First-principles data

When a neutral Ru-site vacancy (V_Ru) (site 1 of 4) in Ti₃Ru₈Al₅ [I4mm] (32-atom simulation cell) is calculated with r2SCAN, the mean outward relaxation of the nearest neighbours around the defect is 0.001 Å and the largest host-atom relaxation distance is 0.028 Å.
We ran HSE06 on substitutional Ta on the Y site (Ta_Y) in Y₂CuGeBi [P6₃/mmc] (substitution level 1/12) and found that its electronic density of states near the Fermi level (within about 0.4 eV) is 0.259 states/eV per atom.
We ran MS-B86bl on a neutral Nb-on-Hf antisite (Nb_Hf) (site 2 of 2) in Hf₅NbN₆ [R32] (48-atom simulation cell) and found that its electronic density of states near the Fermi level (within about 0.4 eV) is 0.288 states/eV per atom.
When Al substituting for B (site 1 of 3) in NbVMo2B4 [Amm2] (1 in 12) is calculated with PBEsol, the electronic density of states near the Fermi level (within about 0.4 eV) is 0.432 states/eV per atom.
When a 2D sheet of PtV₂Te₆ is calculated with HSE06, the electronic density of states near the Fermi level (within about 0.4 eV) is 0.264 states/eV per atom, the spin polarization around the Fermi energy is 2.61 % and the largest on-site spin moment is 2.000 μB.
When a (100)-oriented surface of Au₈Al [C2/m] (8.8 Å slab) is calculated with MACE-MPA-0 (machine-learned potential), the surface energy per unit area is 0.84 J/m^2.
We ran PBEsol on CaPdAlSi₂ [I4̄m2] and found that its electronic density of states near the Fermi level (within about 0.4 eV) is 0.212 states/eV per atom.
We ran MS1 on the (10-10) surface of Mg6MnGa2 [P-62m] (13.9 Å film) (remark: not the ground state) and found that its electronic density of states near the Fermi level (within about 0.2 eV) is 0.516 states/eV per atom and its largest on-site spin moment is 3.970 μB.
When La2Pt2Au [P4/mbm] is calculated with r2SCAN, the E_f is -1.14 eV per atom.
We ran rev-vdW-DF2 on a (100)-oriented surface of Pd₄Au₃Sn [I4/mmm] (6.3 Å slab) (remark: doubtful: it includes the strain energy of another functional's geometry) and found that its surface energy per unit area is 1.35 J/m^2.
We ran vdW-DF2 on W₆Mo₃Cr₃C₇N₅ [P1] (remark: doubtful: it includes the strain energy of another functional's geometry) and found that its mixing enthalpy with respect to P6̄2m W₂MoCrN₄ and P6̄2m W₂MoCrC₄ is -44.35 meV atom⁻¹.
We ran r2SCAN on substitutional Si on the In site (Si_In) in Pd₅In₂Ge [Pbam] (substitution level 1/8) and found that its unit-cell parameter a is 5.717 Å, its length of lattice vector b is 10.86 Å, its lattice constant c is 4.141 Å, its average of the 10 shortest interatomic distances from the doping site is 2.686 Å and its change in average atomic volume is -0.815 %.
We ran PBEsol on substitutional Se on the I site (Se_I) (site 1 of 4) in TlAlI₄ [P2₁/c] (substitution level 1/16) and found that its net magnetic moment of the simulation cell (spin only) is 1 μB and its largest on-site spin moment is 0.269 μB.
When the (100) surface of Cd2HgTe3 [Cmc21] (13.8 Å film) is calculated with rev-vdW-DF2, the EA is 4.26 eV.
When Sn₂Ge₄Te₅S [Pm] is calculated with r2SCAN (remark: doubtful: the gap is so narrow that the bands may be inverted), the average electron effective mass is 0.18 m₀.
We ran PBEsol on Cs substituting for Ba in cubic BaFeO3 [Pm-3m] (1 in 8) and found that its net magnetic moment of the simulation cell (spin only) is 28.38 μB and its largest on-site spin moment is 2.773 μB.
When CsCeCdSe₃ [Cmcm] is calculated with HSE12s, the largest on-site spin moment is 0.988 μB.
When SnGe₃ [C2] is calculated with BEEF-vdW, the electronic density of states near the Fermi level (within about 0.4 eV) is 0.053 states/eV per atom.
When RbBrF₂ [R3̄m] is calculated with HSE06, the unit-cell parameter a is 4.596 Å and the lattice constant c is 18.35 Å.
We ran HISS on a (001)-oriented surface of Mn₆Co₅Ni [Immm] (6.0 Å slab) (remark: doubtful: it includes the strain energy of another functional's geometry) and found that its surface energy per unit area is 0.87 J/m^2.
When a 2D sheet of PdSe₆I₂ [P1̄] (number of layers: 4) is calculated with r²SCAN+D3(BJ), the EA is 4.80 eV.
We ran r²SCAN+rVV10 on substitutional P on the Po site (P_Po) in Pb₂Bi₂S₃Po₂ [P3̄m1] (substitution level 1/8) and found that its unit-cell parameter a is 4.238 Å, its lattice constant c is 16.95 Å, its average of the 3 shortest interatomic distances from the doping site is 2.703 Å and its change in average atomic volume is -2.015 %.
When a (100)-oriented surface of tetragonal molybdenum digermanide (8.2 Å slab) is calculated with PBEsol, the surface energy per unit area is 2.20 J/m^2.
We ran rMS-RPBEl on a (100)-oriented surface of YAu₄ [C2/m] (10.0 Å slab) and found that its workfunction is 4.36 eV.
We ran HSE06 on a (110)-oriented surface of Ti₂TaMo₃ [P4mm] (8.9 Å slab) and found that its electronic density of states near the Fermi level (within about 0.2 eV) is 0.714 states/eV per atom.
When HfTi₃Ta₄Si₄ [Amm2] is calculated with PET-OMAD-S (machine-learned potential), the volume per atom is 16.6 Å^3/atom.
We ran PET-OMat-S (machine-learned potential) on strontium orthovanadate [C2] and found that its volume per atom is 14.7 Å^3/atom. As measured, Sr3V2O8 (R-3m) has a volume of 14.10 Å³/atom (diffraction).
We ran HSE06 on Ba2RuN2 [I4/mmm] and found that its calculated largest spacing between adjacent energy levels near the Fermi level is 0.254 eV and its calculated occupied-unoccupied gap is 0.254 eV.
When substitutional Co on the Zn site (Co_Zn) (site 2 of 5) in zinc sulfide [Cm] (substitution level 1/15) is calculated with LDA (remark: doubtful: it includes the strain energy of another functional's geometry), the ΔE_sub is 1.92 eV.
We ran r2SCAN on a (100)-oriented surface of SrPtAl₂Si [I4mm] (10.5 Å slab) and found that its ⟨d_NN⟩ is 2.643 Å, its separation of the film's two opposite outermost atomic planes is 8.630 Å and its minimum nearest-neighbour distance is 2.472 Å.
When a sheet of CuC4NH3I [P-1] (1 layer) is calculated with HSE06+D3, the cleavage energy is 0.21 J/m^2.
When InAl₂B [C2/m] is calculated with PBEsol, the volume per atom is 17.2 Å^3/atom.